La2O (No. 186); MS-PBEl; formation energy: -1.7 eV/atom
GeAs (C2/m); HSE06+D3(BJ); calculated band gap: 0.0 eV; vs experiment: GeAs (monoclinic layered, C2/m): band gap = 0.8 eV (single crystal, 77 K, scanning tunnelling spectroscopy)
ordered Ti0.75Zr0.25 (No. 65); BLYP; formation energy: 0.1 eV/atom
B2 MgSc; r²SCAN-L; density of states within about 0.4 eV of the Fermi level: 1.055 states/eV per atom
K2NaYI6 (No. 146); DD-RSH-CAM; calculated band gap: 5.9 eV
NaLaTe2 (R-3m); PBEsol; bulk modulus: 29 GPa
CdHg2ZnTe4 (No. 115), biaxially strained by -1% in the (110) plane; HSE06; calculated band gap: 0.8 eV
L12 Ni3Ge (No. 221), +1.6% strain along the [111] axis, no transverse cell relaxation; HSE06; calculated band gap: 0.0 eV
Ti4Cr (No. 87), biaxially strained by +1.5% in the (001) plane; CHGNet 0.3.0 (machine-learned potential); volume: 16 Å³/atom
Ca2In (No. 139); optB88-vdW; formation energy: -0.4 eV/atom
RbScZnBr4Cl2 (No. 5); SevenNet-l3i5+D3(BJ) (machine-learned potential); bulk modulus: 18 GPa
MgLa2TiO6 (No. 12); MS1; formation energy: -3.4 eV/atom
LiAlS2 (No. 166); PBEsol; elastic Debye temperature: 571.4 K
Co4CuAgAl2 (No. 65), biaxially strained by +3% in the (001) plane; r2SCAN; strain normal to the (001) plane: -2.154 %
InAl3P2Sb2 (R3m); PBEsol+D3(BJ)+SOC; elastic constant C13: 38.18 GPa; elastic constant C33: 127.2 GPa; elastic constant C44: 27.11 GPa; Poisson's ratio (Hill average): 0.293; Vickers hardness (empirical estimate): 4.848 GPa; longitudinal speed of sound in a polycrystal: 5.140 km/s
La4S2TeSeH4 (No. 12), biaxially strained by -0.75% in the (010) plane; r2SCAN; static dielectric constant: 15